How well do first-principles methods describe C2H6ClCuN7 (P21/c)?

### Volume
| source | value | notes |
|---|---|---|
| r²SCAN+rVV10 | 10.33 Å³/atom | calculated |
| expt. | 11.24 Å³/atom | 293 K, diffraction |